First-principles data

tetragonal AsTe$_{3}$ (P4/mmm, #123) by N12-SX => calculated bandgap energy 0.00 eV
alpha-Zn$_{2}$V$_{2}$O$_{7}$ (C2/c, #15), -1.5% [001] uniaxial strain by DFT-r2SCAN => low-frequency dielectric constant 9.4; vs experiment: unstrained Zn2V2O7 (C2/c): static permittivity 9.67 (polycrystal, microwave dielectric measurement)